DFT results

MACE-MPA-0 (machine-learned potential) gives strontium germanate (SrGeO₃) (No. 155) (remark: without LO-TO splitting) a highest zone-center phonon frequency of 715 cm⁻¹.
DFT (LDA) gives ScSbO₄ (No. 141) (remark: without LO-TO splitting) a highest zone-center phonon frequency of 812 cm⁻¹.
DFT-PBEsol predicts that SnCs₂Br₃I₃ (No. 42) (remark: without LO-TO splitting) has a highest zone-center phonon frequency of 196 cm⁻¹.
DFT-r2SCAN predicts that cubic Laves phase TaBe₂ (at a pressure of 3 GPa) (remark: without LO-TO splitting) has a highest zone-center phonon frequency of 671 cm⁻¹.
As measured, unstrained NbP (I41md) has a highest zone-centre phonon of 391 cm⁻¹ (single crystal, Raman at room temperature). DFT-PBEsol predicts that NbP (I41md) (+3% uniaxial strain along [001]) (remark: without LO-TO splitting) has a highest zone-center phonon frequency of 380 cm⁻¹.
PET-OMat-S (machine-learned potential) gives CrVN₂ (No. 194) (remark: without LO-TO splitting) a highest zone-center phonon frequency of 690 cm⁻¹.
DFT-PBE gives SiC7 (P-43m) (+1.6% biaxial strain in the (001) plane) (remark: without LO-TO splitting) a highest zone-center phonon frequency of 1186 cm⁻¹.
PBE+D3(BJ) gives AgBa₂Sb (No. 225) (biaxial ε∥ = +1%, (110) plane) (remark: without LO-TO splitting) a highest zone-center phonon frequency of 97 cm⁻¹.
SevenNet-l3i5 (machine-learned potential) predicts that MoAl3 (I4/mmm) (remark: without LO-TO splitting) has a highest zone-center phonon frequency of 328 cm⁻¹.
PET-MAD-S 1.6 (machine-learned potential) gives ZnCu2 (I4/mmm) (+2% biaxial strain in the (001) plane) (remark: without LO-TO splitting) a highest zone-center phonon frequency of 201 cm⁻¹.
PET-MAD-S 1.6 (machine-learned potential) gives TaVC₂ (No. 174) (remark: without LO-TO splitting) a highest zone-center phonon frequency of 801 cm⁻¹.
PET-MAD-S 1.6+D3(BJ) (machine-learned potential) gives AlGaIn₃Sb₅ (No. 8) (remark: without LO-TO splitting) a highest zone-center phonon frequency of 314 cm⁻¹.
SevenNet-l3i5 (machine-learned potential) gives BaAl2ZrO6 (P4/mmm) (remark: without LO-TO splitting) a highest zone-center phonon frequency of 902 cm⁻¹.
Experimentally, unstrained Te (crystalline tellurium, P3121) has a highest zone-centre phonon of 142 cm⁻¹ (Raman scattering). DFT (LDA) predicts that trigonal Te (P3121) (+2.4% biaxial strain in the (0001) plane) (remark: without LO-TO splitting) has a highest zone-center phonon frequency of 129 cm⁻¹.
PET-OMat-S (machine-learned potential) gives ordered In₀.₅Al₀.₅N (No. 26) (biaxial ε∥ = +2.4%, (001) plane) (remark: without LO-TO splitting) a highest zone-center phonon frequency of 672 cm⁻¹.
DFT-PBEsol predicts that AlIn₂As₂Sb (No. 156) (biaxial ε∥ = -2.4%, (0001) plane) (remark: without LO-TO splitting) has a highest zone-center phonon frequency of 343 cm⁻¹.
EAM (force field) predicts that purple plague (AuAl₂) (No. 225) (under uniaxial strain of -1.5% in the [001] direction) (remark: without LO-TO splitting) has a highest zone-center phonon frequency of 198 cm⁻¹.
CHGNet 0.3.0+D3(BJ) (machine-learned potential) predicts that MgHgSeTe (No. 160) (shear strain of +6.75% between the [112̄0] and [0001] directions) (remark: doubtful: it relaxed to a cell whose proportions differ from the given one's by over 8%; without LO-TO splitting) has a highest zone-center phonon frequency of 238 cm⁻¹.
Stillinger-Weber (force field) gives ordered HgSe₀.₅S₀.₅ (No. 115) (biaxial ε∥ = -1.2%, (100) plane) (remark: without LO-TO splitting) a highest zone-center phonon frequency of 342 cm⁻¹.
PET-OMAD-S (machine-learned potential) gives Zn₂PdPt (No. 47) (remark: without LO-TO splitting) a highest zone-center phonon frequency of 205 cm⁻¹.
CHGNet 0.3.0 (machine-learned potential) predicts that WNbO₅ (No. 38) (remark: without LO-TO splitting) has a highest zone-center phonon frequency of 695 cm⁻¹.
DFT (LDA) gives NbTiSi₂ (No. 47) (remark: without LO-TO splitting) a highest zone-center phonon frequency of 407 cm⁻¹.
DFT (LDA) gives Pt3Hg (Pm-3m) (+0.8% biaxial strain in the (111) plane) (remark: without LO-TO splitting) a highest zone-center phonon frequency of 186 cm⁻¹.
DFT (LDA) gives indium monotelluride (InTe) (No. 12) (in the unit cell of InSe) (remark: without LO-TO splitting) a highest zone-center phonon frequency of 224 cm⁻¹.
DFT-PBEsol gives magnesium metastannate (MgSnO₃) (No. 155) (remark: without LO-TO splitting) a highest zone-center phonon frequency of 636 cm⁻¹.
DFT-PBE gives Cs₂Ge₂Cl₃Br₃ (No. 8) (remark: without LO-TO splitting) a highest zone-center phonon frequency of 260 cm⁻¹.
PET-OMat-S (machine-learned potential) predicts that TaAl₂SbO₈ (No. 8) (remark: without LO-TO splitting) has a highest zone-center phonon frequency of 932 cm⁻¹.
MACE-MPA-0 (machine-learned potential) gives TiHfSn₂O₆ (No. 107) (remark: without LO-TO splitting) a highest zone-center phonon frequency of 775 cm⁻¹.
DFT-PBE gives GaIn₅N₆ (No. 8) (remark: without LO-TO splitting) a highest zone-center phonon frequency of 568 cm⁻¹.
PET-OMat-S (machine-learned potential) gives a 2D sheet of molybdenum ditelluride (MoTe₂) (under an in-plane biaxial strain of +1.2%) (remark: without LO-TO splitting) a highest zone-center phonon frequency of 289 cm⁻¹.
SCAN gives hexagonal close-packed silver (remark: without LO-TO splitting) a highest zone-center phonon frequency of 187 cm⁻¹.
MACE-MPA-0 (machine-learned potential) gives wurtzite aluminum phosphide (No. 186) ((0001) biaxial strain, ε∥ = +2%, ε⊥ = 0) (remark: without LO-TO splitting) a highest zone-center phonon frequency of 382 cm⁻¹.